| formula | symmetry | case | experiment | theory | remark | atomic volume [A^3/atom] |
|---|---|---|---|---|---|---|
| In1 Li2 Pd1 | F4̄3m, cubic | - | - | revPBE | - | 17 |
| GaAlAsSb | P3m1 | -1.5% biaxial strain in the (0001) plane | - | PET-MAD-S 1.6 (machine-learned potential) | - | 26 |
| Mg1 O2 Zn1 | R3m, rhombohedral | - | - | WC | - | 12 |
| Cr1 Hf2 N3 | P3̄m1, trigonal | - | - | PBE | - | 11 |
| Co2 Fe1 Ni1 | P6̄m2, hexagonal | - | - | EAM (force field) | - | 11 |
| Ba2 O9 Sn1 Sr1 Zr2 | P3m1, trigonal | +1% (0001) biaxial strain | - | PBE | - | 15 |
| H1 I1 K1 Li1 | P4mm, tetragonal | +3% (100) biaxial strain | - | PET-MAD-S 1.6 (machine-learned potential) | - | 29 |
| Ni1 Si4 Ti1 Zr2 | Pm, monoclinic | -1% (010) biaxial strain | - | PBEsol | - | 15 |
| N2 Ti1 V1 | P3̄m1, trigonal | - | - | LDA | - | 9 |
| SrHfO3 | Imma | - | - | PET-MAD-S 1.6 (machine-learned potential) | - | 14 |
| In2 Li1 Pd1 | Fm3̄m, cubic | - | - | PBE | - | 18 |
| Ag1 Au1 Cu2 | P3m1, trigonal | +1.2% (101̄0) biaxial strain | - | EAM (force field) | - | 15 |
| Sb1 Te1 Th1 | P4/nmm, tetragonal | -1% (100) biaxial strain | - | r2SCAN | - | 30 |
| F2 H2 In1 Li1 | R3m, rhombohedral | at a pressure of 8 GPa | - | PBE+D3 | - | 10 |
| alpha-CsPbI3 | Pm-3m | - | CsPbI3 (Pnma): volume = 44.51 Å³/atom (295 K, diffraction) | PET-OMAD-S (machine-learned potential) | - | 49 |
| B2 CoAl | Pm3̄m, cubic | - | - | PBE | - | 12 |
| Mg1 S2 Sn1 | P4mm, tetragonal | - | - | rev-vdW-DF2 | - | 25 |
| Al2 Cd1 Li4 Pd1 | R3m, rhombohedral | - | - | PET-OMAD-S (machine-learned potential) | - | 15 |
| Co1 Cs2 F5 Rb1 | P4/mbm, tetragonal | - | - | PBE+U | - | 23 |
| As2 Ga3 Sb1 | I4̄m2, tetragonal | - | - | AM05 | - | 25 |
| B1 LiH | - | uniaxial strain ε = -1.5% along [110] | unstrained LiH (Fm-3m): volume = 8.16 Å³/atom (diffraction) | LDA | - | 8 |
| Ge | Ia3̄, cubic | - | Ge (Fd-3m): volume = 22.63 Å³/atom (diffraction) | GFN1-xTB (tight binding) | - | 23 |
| TaCu | C2/m | -1% biaxial strain in the (010) plane | - | PBE | - | 15 |
| Al6 As5 P1 | P3m1, trigonal | - | - | GFN1-xTB (tight binding) | - | 22 |
| ZrTa5C6 | P-3m1 | - | - | revTPSS | - | 11 |
| Nb1 Si1 | Cmmm, orthorhombic | - | - | MACE-MPA-0 (machine-learned potential) | - | 16 |
| As1 B1 In1 N1 | P6̄m2, hexagonal | - | - | r2SCAN+D3(BJ) | - | 18 |
| RhAg3Sn4 | P2/m | - | - | vdW-DF2 | - | 26 |
| C1 Fe1 Mn2 Sn1 | P4/mmm, tetragonal | at a pressure of 2 GPa | - | r2SCAN | doubtful | 13 |
| bunsenite (NiO) | - | +0.75% (001) biaxial strain | unstrained NiO (Fm-3m): volume = 9.12 Å³/atom (diffraction) | LDA | not the ground state; doubtful | 8 |
| Cu2 Ni1 Sn1 | Fm3̄m, cubic | - | volume = 13.26 Å³/atom (diffraction) | PBE | - | 14 |
| Sn3SiGe4 | P-43m | -0.8% biaxial strain in the (001) plane | - | PBE | - | 27 |